Computed values

DFT-HSE06 gives YSc15SnSi15O56 in C2 a calculated VBM–CBM gap of 5.68 eV. G0W0 with spin-orbit coupling gives Ga2AlAs3 in Pmn2_1 a calculated VBM–CBM gap of 1.92 eV. r²SCAN+rVV10 gives RbLi2Sc3O6 in R3m a bulk modulus B_0 of 116 GPa. an optimally tuned hybrid (PBE-based) predicts that eta-aluminium fluoride has a calculated optimally tuned hybrid-functional separation between the lowest direct gap and the fundamental gap of 0.42 eV, a short-range HFX fraction α_SR (tuned) of 49.4 % and a ⟨r²⟩ − ⟨r⟩² of the Wannier function used for tuning of 0.53 Å². DFT-r2SCAN predicts that ordered CdTe0.5Se0.5 in R3m (elements: metals) has a formation energy of the most stable exchange antisite pair of 4.02 eV. DFT-r2SCAN gives the (0001) MoRh2Pt6 surface in P-31m (slab: large) an E_ads(F) from r2SCAN of 0.73 eV. DFT-PBEsol gives DyRuB2 in Pnma (remark: 4f moments left out) a net spin moment of 0.00 μB/atom. DFT-HSE06 gives Ba2SrB3O3N3 in Cc a calculated smallest valence-to-conduction band separation at the same k-point of 4.05 eV, a calculated band gap including spin-orbit coupling of 4.05 eV, a theoretical density of 4.57 g/cm³ and a ΔE vs. competing phases of 42 meV atom⁻¹. DFT-r2SCAN predicts that the (010) surface of Ca6HfO8 in Cmmm has an E_surf of 0.77 J/m². r²SCAN+rVV10 gives EuIn14SiTe8Se16 in P1 a theoretical density of 5.06 g/cm³ and a cohesive energy (E_coh) of 3.30 eV/atom. DFT-r2SCAN predicts that the (010) Cu9Ta8O24 surface in C2/m has a WF of 4.22 eV. derived from HSE06, and from the study of self-trapping (r²SCAN, with the carrier's self-interaction removed), with any spin-orbit correction gives lanthanum orthotellurate in P321 a calculated self-trapped electron level above the VBM (any SOC correction included in the gap) of 1.89 eV. DFT-r2SCAN gives pyrochlore silver antimonate an atomic volume of 13.6 Å³ per atom. Experimentally, AgSbO3 (Fd-3m) has a volume of 13.44 Å³/atom (298 K, diffraction). r²SCAN+rVV10 gives Ti2Ga3N in P-3m1 a bulk modulus B_0 of 132 GPa. the study of a defect (r²SCAN+rVV10, along one configuration coordinate) predicts that Pd_Ag in Ag2CdSnSe3S in Cm has a defect Huang-Rhys factor S of 9.2 and a room-temperature linewidth of the acceptor emission band of 0.23 eV. DFT-r2SCAN predicts that inverse Heusler Fe2NiSi has a bulk modulus B_0 of 211 GPa. DFT-r2SCAN predicts that Zr4PtC3 in P6_3/mmc has a modulus of rigidity (G) of 112 GPa and a Young's modulus E of 283 GPa. r²SCAN+rVV10 predicts that the (20-21) KXe34F surface in P-6m2 has an E_surf of 0.07 J/m². DFT-HSE06 predicts that Sc16PoTe8S15 in Cmm2 has a net spin moment of 0.00 μB/atom. DFT-HSE06 gives Hg8Cd7PdO16 in P2_1/c an atomic volume of 16.5 Å³ per atom. DFT-r2SCAN gives Sc5Pt26Bi10 in I4 a weighted surface energy of the Wulff shape of 0.46 J/m², a relative area of the most exposed facet family in the Wulff construction of 77 %, a flatness of the Wulff construction of 6.48, an equilibrium crystal shape (ECS) elongation of 1, an equilibrium morphology sphericity of 0.55 and an E_f of a 5 nm nanoparticle of -0.547 eV/atom. DFT-r2SCAN predicts that Yb4Ir7As6 in Im-3m (remark: the magnetic order is undecided) has a maximum local magnetic moment of 0.35 μ_B, a J_s of 0.06 T, an abs((N_↑ − N_↓)/(N_↑ + N_↓)) at E_F of 72 % and an energy of the lowest non-ferromagnetic order relative to the ferromagnetic state of 4 meV per magnetic atom. r²SCAN, against HSE06's band edges predicts that Ni_Cu in LiCuAl2S4 in Pmn2_1 has a donor level below the CBM of 2.42 eV, an E_A − E_V of 2.67 eV, a deepest defect level measured from the nearest band edge of 1.06 eV, an acceptor-related photoluminescence band maximum ħω_max of 2.14 eV and a classical capture barrier of 3.98 eV. DFT-r2SCAN predicts that Mg2InSbO6 in R3 has a modulus of rigidity (G) of 88 GPa and a Young's modulus E of 224 GPa. DFT-r2SCAN gives He_i in Lu2ReAl3 in P6_3/mmc (remark: in a cell of 12 atoms) an E_b of one added He atom of -1.85 eV and a lattice volume expansion due to a single helium interstitial of 6.4 Å^3. DD-RSH-CAM with spin-orbit coupling gives Ag4AlTe2I3 in I-4m2 an offset of the lowest direct gap above the band gap calculated with DD-RSH-CAM of 0.00 eV. DFT-r2SCAN predicts that ZrCoH2 in Cmcm has a maximum local magnetic moment of 1.26 μ_B, a J_s of 0.00 T, an abs((N_↑ − N_↓)/(N_↑ + N_↓)) at E_F of 0.00 % and an energy of the lowest non-ferromagnetic order relative to the ferromagnetic state of -36 meV per magnetic atom. DFT-r2SCAN gives Pd2Sn3 in P6_3/mmc a net spin moment of 0.00 μB/atom. DFT-r2SCAN predicts that NbAsO4 in P2_1/c has a weighted surface energy of the Wulff shape of 0.28 J/m², a relative area of the most exposed facet family in the Wulff construction of 62 %, a flatness of the Wulff construction of 3.03, an equilibrium crystal shape (ECS) elongation of 1.17, an equilibrium morphology sphericity of 0.69 and an E_f of a 5 nm nanoparticle of -2.141 eV/atom. DFT-r2SCAN predicts that cubic dititanium carbide has an atomic volume of 13.3 Å³ per atom. DFT-r2SCAN predicts that the (102) Sc2GeO5 surface in Pnma has an E_surf of 1.03 J/m². r²SCANh predicts that Hf12N15H in R3 has an atomic volume of 10.9 Å³ per atom.